ZnMg2O3 (space group P21/m, monoclinic)
functional: PBEsol
mean distance from Zn to its 6 nearest neighbours: 2.137 Å

zinc-blende cadmium sulfide (space group F-43m, cubic)
functional: PBE
lattice constant a: 5.938 Å
expt.: a = 5.832 Å (X-ray diffraction)

Ti5NiBSi2 (space group Amm2)
functional: MS2
density of states within about 0.4 eV of the Fermi level: 0.861 states/eV per atom

LaAlGe (space group I41md), neutral Al-on-Ge antisite, 30-atom cell
functional: r²SCAN
density of states within about 0.4 eV of the Fermi level: 0.261 states/eV per atom

Sn2GeSi (space group R3m), neutral Sn-on-Ge antisite, 28-atom cell, from the pure elements
functional: PBEsol
remark: doubtful: it includes the strain energy of another functional's geometry
defect formation energy: -0.02 eV

dinickel boride (Ni2B) (space group I4/mcm, tetragonal), (101) surface, 6.4 Å thick
functional: PBE+rVV10L
remark: doubtful: it includes the strain energy of another functional's geometry
surface energy: 2.62 J/m²

monoclinic zirconia, (100) surface, 15.2 Å thick
functional: PBE0@PBE
electron affinity: 2.74 eV
expt.: ZrO2 (phase not stated): electron affinity = 2.5 eV

MgZnO2 (space group P3m1), under -1% of biaxial strain in the (0001) plane
functional: PBEsol
calculated widest gap near the Fermi level: 1.634 eV
calculated gap between filled and empty levels: 1.634 eV
expt.: MgZnO2 (alloy, P63mc): band gap = 4.5 eV (film)

PtSnS2Se2 (space group Pm, monoclinic), freestanding sheet, 1L
functional: r²SCAN
remark: doubtful: it includes the strain energy of another functional's geometry
energy of formation: -0.45 eV per atom

trivanadium tetrasulfide (V3S4) (space group P63/m, hexagonal), (0001) surface, 6.4 Å thick
functional: PBEsol
calculated band gap: 0.00 eV

TiTa3C3 (space group R3m)
functional: AM05
density of states within about 0.4 eV of the Fermi level: 0.423 states/eV per atom

CsCl-type HgLi (space group Pm-3m, cubic)
functional: PBE
density of states within about 0.4 eV of the Fermi level: 0.325 states/eV per atom

GaInAs2 (space group P3m1, trigonal), Ga_{In}[0], 36-atom simulation cell
functional: r²SCAN
mean outward shift of the defect site's first shell of neighbours: -0.135 Å
largest shift of a host atom: 0.143 Å

Cd2SrP2 (space group P-3m1, trigonal), (0001) surface, 14.6 Å thick
functional: HSE06@PBE
calculated band gap: 1.38 eV
expt.: Cd2SrP2 (P-3m1): band gap = 1.29 eV (a direct gap, at 298 K, by photoluminescence, on a powder)

LaSi2TaO8 (space group I-4m2)
functional: PBEsol
lattice constant a: 6.864 Å
lattice constant c: 5.987 Å
density: 5.934 g/cm³
mean distance to the nearest neighbour: 1.744 Å
shortest distance between two atoms: 1.635 Å

In2Ga3AlN6 (space group P3m1), Pb substituting for In (site 2 of 2), 1 in 8
functional: PBEsol
remark: doubtful
substitution energy: 2.18 eV

niobium (Nb) (space group Im-3m, cubic), V_{Nb}[0], 32-atom simulation cell
functional: PBEsol
mean outward shift of the defect site's first shell of neighbours: -0.139 Å
largest shift of a host atom: 0.139 Å

ZrSi2N4 (space group P21/m, monoclinic)
functional: PBE
mean distance from Zr to its 4 nearest neighbours: 2.065 Å

ScGaN2 (space group R-3m), C substituting for N, 1 in 14
functional: PBE
remark: doubtful
net spin moment of the cell: 0.436 μB
largest spin moment on one atom: 0.086 μB

Hf2S2SeTe (space group P3m1, trigonal), Sc_{Hf} (3-fold site), dopant: Sc, 25%
functional: LDA
remark: doubtful: the average over energy may be far from the value at the Fermi level itself, and can even change the other way
density of states within about 0.4 eV of the Fermi level: 0.173 states/eV per atom

Al4Se3S (space group P3m1, trigonal), As_{S}, dopant: As, 11.1%
functional: PBE+D3(BJ)
lattice constant a: 3.701 Å
lattice constant c: 16.03 Å
mean distance from the doped site to its 3 nearest neighbours: 2.427 Å
change in volume per atom: -0.012 %

Bi2Sb2STe5 (space group C2/m)
functional: PBE+D3(BJ)
energy of formation: -0.20 eV per atom

A15 Zr3Au (space group Pm-3n), neutral C interstitial, 32-atom cell, Zr-rich
functional: r²SCAN
defect formation energy: 1.15 eV

GaAl3O6 (space group R-3, rhombohedral), V_{Al}[0] (site 1 of 2), 40-atom simulation cell
functional: PBE
net spin moment of the cell: 3 μB
largest spin moment on one atom: 0.265 μB

Al2InSb3 (space group P3m1, trigonal), In_{Sb}[0] (next to 3 Al and 1 In), 24-atom cell, chemical potentials of the pure elements
functional: PBEsol
remark: doubtful
defect formation energy: 1.68 eV

Al5Zn3 (space group P2/m, monoclinic), Mg_{Zn} (next to 9 Al and 3 Zn), dopant: Mg, 16.7%
functional: r²SCAN
lattice constant a: 4.892 Å
lattice constant b: 2.804 Å
lattice constant c: 9.241 Å
mean distance from the doped site to its 12 nearest neighbours: 2.843 Å
change in volume per atom: 2.604 %

PtCoGeSi (space group P21, monoclinic), (001) surface, 11.0 Å thick
functional: LDA
work function: 5.40 eV

TiGeSi (space group F222, orthorhombic)
functional: PBE
lattice constant a: 4.933 Å
lattice constant b: 8.466 Å
lattice constant c: 8.704 Å

NiCo3Rh (space group Imm2, orthorhombic)
functional: r²SCAN+rVV10
density of states within about 0.4 eV of the Fermi level: 0.926 states/eV per atom
spin polarisation near the Fermi level: -62.83 %
largest spin moment on one atom: 1.950 μB

HfCoSi (space group Imm2), neutral Co interstitial, under -0.75% of biaxial strain in the (110) plane (on the ordered crystal's own axes), 24-atom cell
functional: PBEsol
largest shift of a host atom: 0.124 Å

zirconium titanate (ZrTiO4) (space group C2/m, monoclinic)
functional: SevenNet-0 (machine-learned potential)
energy of formation: -3.21 eV per atom
expt.: ZrTiO4 (Pbcn): formation enthalpy = -2024.1 kJ/mol (298 K)

Pb4Pd (space group Ccce, orthorhombic), (110) surface, 8.8 Å thick
functional: PBEsol
mean distance to the nearest neighbour: 2.783 Å
distance between the film's outermost nuclei: 7.683 Å
shortest distance between two atoms: 2.758 Å